Calculated properties

| compound | symmetry | system | theory | calculated band gap E$_g$ [eV] | measured |
|---|---|---|---|---|---|
| Cs4AuHCl2 | P2/m | +1% uniaxial strain along [010] | TASK | 4.18 | - |
| Zn2Sn2AsSb3 | C2 | - | HSE06 | 0.39 | - |
| BaZrS$_3$ | C2/m | - | HSE06 | 1.03 | BaZrS3 (Pnma): band gap 1.88 eV (powder, diffuse reflectance) |
| BN | Fmm2 | +3.6% shear strain between [001] and [010] | DD-PBE0 | 5.51 | unstrained BN (hexagonal, P63/mmc): band gap 6.4 eV (approximate) |
| AuAlSe$_2$ | P4$_2$/m | on the lattice of AgAlSe2 | HLE16 | 3.71 | - |
| LaNiO$_2$ | P4/mmm | -0.8% biaxial strain in the (001) plane | HSEsol | 0.00 | - |
| Cs2SiClBr5 | I4mm | - | DD-r2SCANH | 4.82 | - |
| TiCuZnAl | F-43m | - | HSE03+SOC | 0.00 | - |